First-principles data

ordered Sn0.125Si0.875 (P21/m, monoclinic) by GFN1-xTB (tight binding) => theoretical energy gap 0.00 eV
YScInN3 (P3m1, trigonal) by PET-MAD-S 1.6 (machine-learned potential) (remark: without LO-TO splitting) => ω_max(Γ) 612 cm^-1
Ta2CSi (Pmmn), at 3 GPa by MACE-MPA-0 (machine-learned potential) => average volume per atom 13.7 Å3/atom
Li2FeCoP2 (P-4m2, tetragonal) by PET-OMat-S (machine-learned potential) => lowest optical phonon frequency at Γ (imaginary shown as negative) 232.7 cm^-1
Au2GeP2 (Cmcm, orthorhombic), on the lattice of Au2PbP2 by DFT-r2SCAN (remark: doubtful) => density of states N(E) averaged over approximately EF ± 0.2 eV 0.293 states/eV per atom
SnWO5 (I4mm, tetragonal), at 6 GPa by DFT (LDA) => average volume per atom 17.5 Å3/atom
Co6TiSiGe5 (P6mm, hexagonal) by DFT (LDA) => magnetic moment per atom 0.00 μB per atom
ordered Ga0.5In0.5N (R-3m, rhombohedral), -3.6% biaxial strain in the (0001) plane, other dimensions held by DFT-PBEsol => mean distance to the closest neighbouring atom 2.134 angstrom, minimum distance from In to its nearest neighbors 2.249 angstrom, distance from indium to the furthest atom in its first coordination sphere 2.249 angstrom
calcium titanate (I4/mcm, tetragonal), on the lattice of SrTiO3 by B3LYP => theoretical energy gap 3.93 eV [expt.: unstrained CaTiO3 (Pnma): band gap 3.6 eV (approximate)]
Pt6GeSi2 (P31m, trigonal) by LAK (remark: doubtful: it includes the strain energy of another functional's geometry) => formation energy from the elements -0.49 eV atom⁻¹
monoclinic strontium zinc tungstate, +0.75% biaxial strain in the (001) plane by PET-OMat-S (machine-learned potential) => E_strained − E_unstrained 0.652 meV/atom, direction-averaged in-plane stress σip (positive for tension) 1.067 GPa
FeZn3C4 (Immm), at 12 GPa by SevenNet-0 (machine-learned potential) (remark: doubtful: it relaxed to a cell whose proportions differ from the given one's by over 8%) => average volume per atom 9.2 Å3/atom
Ta2WMoP4 (Pmm2, orthorhombic), +0.5% uniaxial strain along [100] by DFT-r2SCAN => a-axis lattice constant 3.290 angstrom, unit cell dimension b 6.494 angstrom, lattice constant c 5.667 angstrom, crystallographic density Dx 10.50 g/cc, mean distance to the closest neighbouring atom 2.478 angstrom, minimum distance from Mo to its nearest neighbors 2.464 angstrom
Pt3IrGe2Si2 (Pm, monoclinic), +1.5% biaxial strain in the (010) plane by DFT-PBEsol => average volume per atom 15.4 Å3/atom
luberoite (Pt5Se4), -4.5% biaxial strain in the (001) plane, other dimensions held by DFT-PBEsol => density of states N(E) averaged over approximately EF ± 0.4 eV 0.281 states/eV per atom, E_strained − E_unstrained 96.20 meV/atom, direction-averaged in-plane stress σip (positive for tension) -20.87 GPa
In3Al3AsSb5 (Pmm2, orthorhombic), +2% biaxial strain in the (001) plane by DFT-r2SCAN => theoretical minimum direct band gap 0.748 eV
CdHgSe2 (P-4m2) by DFT-HSE06 => theoretical energy gap 0.76 eV
δ-tungsten mononitride, +3.6% uniaxial strain along [1-100] by DFT-PBEsol => average volume per atom 10.3 Å3/atom [expt.: unstrained WN (P-6m2): volume 10.23 Å³/atom (diffraction)]
W2Mo2S3Se5 (Pm, monoclinic), -1.2% biaxial strain in the (001) plane by HSE06@PBE => theoretical energy gap 1.22 eV
CdZn3S3Te (P3m1, trigonal) by Stillinger-Weber (force field) => K0 93 GPa
ordered Ge0.5Si0.5O2 (P2/c, monoclinic), -1% biaxial strain in the (001) plane by DFT-r2SCAN => me* 0.33 mₑ
ScGaAl2N4 (Pm) by DFT-r2SCAN (remark: doubtful) => hole effective mass (harmonic mean over directions) 1.555 mₑ
ordered Mg0.5Cd0.5O (P4/nmm, tetragonal) by DFT (LDA) => hole effective mass (harmonic mean over directions) 0.699 mₑ
Au3Bi2PS6 (P-3m1, trigonal) by DFT-PBE => formation energy from the elements 0.06 eV atom⁻¹